| Formula | Symmetry | Case | lab value | Method | Remark | Result |
|---|---|---|---|---|---|---|
| La3MnSb (lanthanum manganese antimonide) | P4mm, no. 99 | - | - | HSE06 | - | DOS near EF (about ±0.2 eV) 0.440 states/eV per atom |
| Ir3Si2Al | P4/mmm | - | - | r2SCAN-L | - | average volume per atom 13.5 Å^3/atom |
| Na2GeMoN4 | I-4, no. 82 | uniaxial strain ε = -0.8% along [001] | - | r2SCAN | without LO-TO splitting | maximum zone-center phonon frequency (no LO-TO splitting) 975 cm-1 |
| MgSc2GeO6 | R3 | - | - | SevenNet-0+D3(BJ) (machine-learned potential) | - | bulk elastic modulus 166 GPa |
| ordered W0.75Mo0.25C | Amm2, no. 38 | - | - | LDA | - | DOS near EF (about ±0.2 eV) 0.168 states/eV per atom |
| TaRu5 intermetallic | P-62m, no. 189 | - | - | rev-vdW-DF2 | - | DOS near EF (about ±0.2 eV) 1.044 states/eV per atom |
| ordered Sr0.5Ca0.5Se2 | P2/c, no. 13 | - | - | r2SCAN+D4 | - | average volume per atom 28.3 Å^3/atom |
| rock-salt TiN | Fm-3m, no. 225 | biaxial ε∥ = -1%, (111) plane | unstrained TiN (Fm-3m): volume = 9.49 Å³/atom (diffraction) | MEAM (force field) | - | average volume per atom 9.4 Å^3/atom |
| NaSr2InI2Br4 | P1 | at 0.5 GPa | - | r2SCAN | - | lowest zone-center optical phonon frequency (negative if imaginary) 27.14 cm-1; average electronic part of the relative permittivity 3.317; long-wavelength refractive index n∞ averaged over polarisation directions 1.821 |
| CaVZnF6 (calcium vanadium zinc fluoride) | P312, no. 149 | biaxial ε∥ = +1.2%, (0001) plane | - | MACE-MPA-0 (machine-learned potential) | - | lowest zone-center optical phonon frequency (negative if imaginary) 116.1 cm-1 |
| Zn2Al2Se3Te2 | P-3m1, no. 164 | - | - | vdW-DF3-opt2 | - | hole effective mass (harmonic mean over directions) 0.594 m0 |
| ordered Rb0.6Li0.4I | Immm, no. 71 | - | - | LDA | doubtful: it includes the strain energy of another functional's geometry | heat of formation -1.63 eV atom⁻¹ |
| ordered PbGe0.4Si0.6 | Imm2, no. 44 | - | - | PET-MAD-S 1.6 (machine-learned potential) | doubtful: it relaxed to a cell whose proportions differ from the given one's by over 8%; without LO-TO splitting | maximum zone-center phonon frequency (no LO-TO splitting) 438 cm-1 |
| SbSO | I4/mmm | +1% uniaxial strain along [110] | - | HSE06 | without LO-TO splitting | maximum zone-center phonon frequency (no LO-TO splitting) 540 cm-1 |
| La3Tl3S3TeSe2 | Cm | - | - | r2SCAN | - | total (electronic + ionic) dielectric constant 21.2 |
| Y2Cu3Zn intermetallic | R-3m, no. 166 | - | - | r2SCAN+SOC | - | average volume per atom 17.3 Å^3/atom |